Computed values

CaF6Ge (R-3)
functional: DFT-HSE06
calculated band gap: 8.99 eV

LiInO2 (I41/amd)
functional: DFT-HSE06
calculated band gap: 3.40 eV
lab value: band gap = 4.0 eV (tetragonal, powder, UV-vis diffuse reflectance)

BiSb3Se6 (P21/m)
functional: r2SCANh
calculated band gap: 0.96 eV

Ge2N3Na (Cmc21)
functional: DFT-HSE06
calculated band gap: 4.01 eV

CrLa7Nb24O72 (P1)
functional: DFT-HSE06
calculated band gap: 3.57 eV

Ag2PbHgSeS3 (Cm)
functional: DFT-HSE06
calculated band gap: 0.00 eV

AuCo2Y5 (I4/mcm)
functional: DFT-r2SCAN
calculated band gap: 0.00 eV

LaNaS2 (I41/amd)
functional: r2SCAN+rVV10
calculated band gap: 2.72 eV

Ba4O6Th (R-3c)
functional: DFT-HSE06
calculated band gap: 4.60 eV

AgAlMg2Te4 (I-42m)
functional: DD-RSH-CAM with spin-orbit coupling
calculated band gap: 2.98 eV

NbO6V2 (P1)
functional: r2SCAN+U
calculated band gap: 1.10 eV

ordered In0.875Ga0.125AsS4 (I-4)
functional: HSEsol
calculated band gap: 2.94 eV